Simulation summary

Co3 Fe3 Pt2 [Fmmm, #69], (010) biaxial strain, ε<sub>∥</sub> = -2.25%, ε<sub>⊥</sub> = 0 | r2SCAN (remark: doubtful: it relaxed to a cell whose proportions differ from the given one's by over 8%) | density of states within about 0.2 eV of the Fermi energy 0.646 states/eV per atom | spin polarization around the Fermi energy -62.80 % | maximum local spin moment 3.164 μB | elastic strain energy 19.66 meV per atom | average of the two in-plane principal stresses (tension taken as positive) -11.82 GPa
As3 Bi1 Y4 [Cmmm, #65], fixed Y<sub>4</sub>Sb<sub>3</sub>Bi cell | PBEsol | density of states within about 0.2 eV of the Fermi energy 0.125 states/eV per atom
Mn1 Sc6 Se1 Te1 [P-62m, #189] | r2SCAN | density of states within about 0.4 eV of the Fermi energy 0.762 states/eV per atom | spin polarization around the Fermi energy 16.51 % | maximum local spin moment 3.197 μB
Sc2SbTe [Pmmn], on the lattice of Sc2SbSe | PBEsol | density of states within about 0.2 eV of the Fermi energy 0.464 states/eV per atom | G<sub>H</sub> 48.87 GPa | Young's modulus (Voigt–Reuss–Hill average) 127.0 GPa | ν<sub>H</sub> 0.299 | polycrystalline longitudinal sound velocity 5.217 km s⁻¹ | transverse elastic wave velocity in the polycrystal 2.794 km s⁻¹
C12Cl8AuN5O3 [C2] | mTASK (remark: doubtful) | electron effective mass 6.06 m₀
SnSi4 [I-4m2], -2% biaxial strain in the (001) plane | HSE06 | calculated band-gap energy 0.71 eV
C<sub>14</sub>H<sub>4</sub>S<sub>12</sub> [P-1, #2] | HSE06+D3 | V/N 16.1 Å³ per atom [lab value: volume 15.67 Å³/atom (292 K, diffraction)]
Zr2Nb4Mo2Si3Ge [C2] | N12 | density of states within about 0.4 eV of the Fermi energy 0.759 states/eV per atom
Co1 Ni7 [Fm-3m, #225] | SevenNet-0 (machine-learned potential) | G<sub>H</sub> 79.53 GPa | Young's modulus (Voigt–Reuss–Hill average) 213.6 GPa | single-crystal elastic constant C11 288.8 GPa | single-crystal elastic constant C12 195.3 GPa | single-crystal elastic constant C44 113.5 GPa | ν<sub>H</sub> 0.343
Ga4AlSb5 [Cm], +0.8% biaxial strain in the (11-20) plane | r2SCAN | calculated band-gap energy 0.39 eV [lab value: Al0.2Ga0.8Sb (alloy, F-43m): band gap 0.94 eV (300 K, cast ingot, p-type 8.6e17 to 2.8e18 cm-3, optical)]
Cu1 Ni5 [P-6m2, #187], (0001) plane strained biaxially by +1.5% | LDA | density of states within about 0.2 eV of the Fermi energy 1.721 states/eV per atom | spin polarization around the Fermi energy -77.36 % | maximum local spin moment 0.635 μB | spin-orbit-induced magnetic anisotropy energy (positive for an easy axis) 0.005 meV per atom | uniaxial magnetocrystalline anisotropy constant K<sub>u</sub> (positive for easy axis) 0.075 MJ/m³ | orbital moment m<sub>orb</sub> of the most strongly magnetic element 0.045 μB
InTe-I, under uniaxial strain of +2.4% in the [001] direction, other dimensions fixed | SCAN | energy at which optical absorption first reaches 10 per micrometre 1.827 eV | optical reflectivity at a wavelength of 589 nm 43.04 % | refractive index at 589 nm 4.643 | Im(ñ) at 589 nm 0.874 | refractive index at 193 nm 0.986 | Im(ñ) at 193 nm 2.144
Cs1 K1 Pd1 Si2 [P3m1, #156], fixed CsRbPdSi<sub>2</sub> cell | LDA | electron effective mass 0.33 m₀
Al1 In1 O6 W1 [P-31c, #163], (11-20) plane strained biaxially by +2.4% | r2SCAN | length of lattice vector a 5.061 Å | cell length c 9.414 Å | crystallographic density D<sub>x</sub> 6.849 g cm⁻³ | mean NN distance 1.936 Å | shortest bond length from O to its first coordination sphere 1.888 Å | longest O bond length in the first coordination shell 1.940 Å
Ag1 Au1 Ga2 Te8 [P-1, #2] | PBEsol | V/N 25.9 Å³ per atom
Ag2 Mn2 Ni1 O6 [R3, #146] | AM05 | directionally averaged hole effective mass (harmonic mean) 5.615 m₀ | maximum local spin moment 2.602 μB